DFT results

When unstrained SiC (R3m) is measured, the volume is 10.34 Å³/atom (diffraction). Within SCAN+rVV10, SiC (space group Cmmm) (+1.6% isotropic strain within the (001) plane) is found to have an atomic volume of 14.8 A^3/atom.
Within PBEsol, MgCd<sub>2</sub>Nd (space group Fm-3m) is found to have an atomic volume of 23.7 A^3/atom.
Experimentally, V5S4 (I4/m) has a volume of 14.47 Å³/atom (diffraction). Within r2SCAN, V<sub>5</sub>S<sub>4</sub> (space group I4/m) is found to have an atomic volume of 14.0 A^3/atom.
ZrSi<sub>5</sub>C<sub>6</sub> (space group R3) was studied in MS1, where its atomic volume equals 11.2 A^3/atom.
LaPrPt4Sc2Zn2 (space group C222) was studied in PBEsol, where its atomic volume equals 20.0 A^3/atom.
N<sub>2</sub>S<sub>3</sub>O<sub>2</sub> (space group C2/c) (under an applied pressure of 6 GPa) was studied in PET-OMat-S+D3(BJ) (machine-learned potential), where its atomic volume equals 13.0 A^3/atom.
Within N12, MnFeAgAl<sub>3</sub> (space group I4/mmm) is found to have an atomic volume of 13.3 A^3/atom.
RbPbTlBr<sub>6</sub> (space group P312) (+1.5% isotropic strain within the (11-20) plane) was studied in PET-OMAD-S (machine-learned potential), where its atomic volume equals 39.6 A^3/atom.
Si<sub>3</sub>C (space group R3m) (under an applied pressure of 10 GPa) was studied in PBEsol, where its atomic volume equals 13.1 A^3/atom.
Within PBEsol, Ca4GeAs (space group P4/mmm) is found to have an atomic volume of 28.7 A^3/atom.
Within LDA, CaCuSn (space group P4/nmm) is found to have an atomic volume of 21.6 A^3/atom.
Within PET-OMAD-S (machine-learned potential), Na8SeO3 (space group Pm-3m) is found to have an atomic volume of 17.0 A^3/atom.
IrPdIn (space group C2/m) was studied in MACE-MPA-0 (machine-learned potential), where its atomic volume equals 16.5 A^3/atom.
Within optPBE-vdW, RbNaCdF<sub>6</sub> (space group P312) is found to have an atomic volume of 19.4 A^3/atom.
WSTe (space group P3m1) was studied in rVV10, where its atomic volume equals 22.3 A^3/atom.
As measured, unstrained SrTiO3 (Pm-3m) has a volume of 11.85 Å³/atom (diffraction). SrTiO3 (space group R-3) (+1.5% biaxial strain in the (10-10) plane) was studied in vdW-DF-cx, where its atomic volume equals 13.4 A^3/atom.